Simulation summary

Compound, Symmetry, Case, Method, Remark, Result, experimental value
(101̄0)-oriented NiCsI₃ surface, "P6₃/mmc, no. 194", 6.8-Å-thick slab, HSE06, not the ground state, computed bandgap 2.57 eV, "bulk NiCsI3 (P63/mmc): optical gap = 1.47 eV (powder, diffuse reflectance)"
BiAlSr₂O₆, "I4/m, no. 87", -, LDA, -, average electron effective mass 0.38 m_0, -
Mo3ReS4Se4, Imm2, "neutral Mo vacancy (next to 3 S and 3 Se), 24-atom cell", r2SCAN+rVV10, -, DOS near E_F (about ±0.4 eV) 0.407 states/eV per atom, -
Pb₂AsI, "R3m, no. 160", "neutral interstitial As (Asᵢ), supercell of 28 atoms", AM05, -, DOS near E_F (about ±0.4 eV) 0.151 states/eV per atom, -